DFT results

| crystal | space group | experiment | functional | computed band gap [eV] |
|---|---|---|---|---|
| tetragonal SrTiO3 | I4/mcm | band gap = 3.2 eV (single crystal, 4.2 K, spectroscopic ellipsometry) | HSE06 | 3.4 |
| Ta2Te2O9 | Pbcn | - | r2SCAN | 3.5 |
| Mn2Al3 | P4_132, No. 213 | Mn2Al3 (phase not stated): band gap = 0 eV (metallic, no gap) | r2SCAN | 0.0 |
| KScTeSe | R3m, No. 160 | - | HSE06 | 1.6 |